Simulation summary

With r2SCAN meta-GGA, we obtain for a (110) slab of NaCr4N4 (space group I4/m) a surface energy γ of 1.09 J/m².
Calculations on YAuO3 (space group Pbcm) with the learned potential PET-MAD, at its own relaxed structure and not DFT's yield a MLIP-relaxed volume of 13.47 A^3/atom, a formation energy from a machine learning potential at its own optimized geometries of -2.094 eV atom⁻¹ and a ΔE_MLIP vs. competing phases (all phases MLIP-relaxed) of -25 meV per atom.
With r2SCAN meta-GGA, we obtain for MnPdAs (space group Pnma) a bulk modulus K of 116 GPa.
With r2SCAN meta-GGA, we obtain for Nb2VN3 (space group P-6m2) a net magnetization of 0.00 μB/atom.
With r2SCAN+rVV10, we obtain for MgSiTeO5 (space group C2/c) a mean atomic volume of 12.9 A^3/atom.
Calculations on FeTi3S6 (space group P-31c) with r2SCAN meta-GGA yield a mean atomic volume of 17.6 A^3/atom.
With r2SCAN+rVV10, we obtain for bismuth selenide (space group P21/c) a mean atomic volume of 29.6 A^3/atom. In the lab, Bi2Se3 (R-3m) shows a volume of 28.38 Å³/atom (diffraction).
Calculations on B2O3 (space group Cc) with r2SCAN meta-GGA yield a shear modulus G of 168 GPa and an E-modulus of 390 GPa. Experiment gives B2O3 (amorphous, glass) a shear modulus of 6.7 GPa (ultrasonic) and a Young's modulus of 17.4 GPa (ultrasonic).
With r2SCAN+U, we obtain for SrGdMnCrO6 (space group P21) a calculated density of 6.70 g/cm^3 and an energy relative to competing phases of 12 meV per atom.
Calculations on V3Si2O8 (space group Pc) with r2SCAN+U yield a net magnetization of 0.00 μB/atom.
Calculations on iron(III) iodide (space group Fd-3m) with r2SCAN+U+rVV10 yield a net magnetisation per magnetic atom with non-collinear spins allowed of 0.00 μB.
With r2SCAN+U, we obtain for LiAlMo4O8 (space group F-43m) a calculated density of 5.62 g/cm^3 and an energy relative to competing phases of 45 meV per atom.
With r2SCAN+rVV10, we obtain for CuAuSe (space group Cmme) a mean atomic volume of 19.5 A^3/atom.
Calculations on BiNi2TiO6 (space group Pnma) with r2SCAN+U+rVV10 yield an E_f of -1.80 eV atom⁻¹.
With r2SCAN+U, we obtain for Cu5MgCo12O24 (space group I-4m2) (remark: the magnetic order is undecided) a maximum local moment m_max of 0.68 μB, a saturation magnetic polarisation Js of 0.03 T and an energetic preference for ferromagnetism over the lowest-lying alternative ordering of -16 meV per magnetic atom.
With r2SCAN meta-GGA, we obtain for Li2(B2H7)(BH4) (space group P1) a shear modulus G of 8 GPa and an E-modulus of 20 GPa.